First-principles data

GeOSe in Cmc21; DFT-HSE06; computed VBM–CBM gap: 3.0 eV
NaTlBi2 in I4/mmm; r2SCAN+rVV10; magnetic moment per atom: 0.0 μB per atom
Zn2SbI in P-4m2; r2SCAN+rVV10; computed VBM–CBM gap: 1.6 eV
filled skutterudite LaFe4P12; DFT-r2SCAN; volumetric mass density: 5.13 g cm⁻³; E_hull (compound itself excluded from the hull): -2 meV/atom; crystal binding energy relative to isolated atoms: 4.28 eV atom⁻¹; D(E_F): 0.41 per eV per atom; vs measured: density 5.08 g/cm³ (X-ray density, X-ray diffraction)
orthorhombic PdS2 in Pbca; HSE06 with spin-orbit coupling; computed VBM–CBM gap: 0.9 eV; vs measured: band gap 0.7 eV
NaBCl4 in I-42m; r2SCAN, of the electrons alone, at long wavelengths; real part of the refractive index: 1.595; double refraction: 0.013
Pb2HgBr6 in P-1; DFT-HSE06; computed minimum direct band gap: 3.38 eV
Ca2Pd2H in P4/mmm; DFT-PBEsol; electron-phonon resistivity at 300 K: 14 μΩ·cm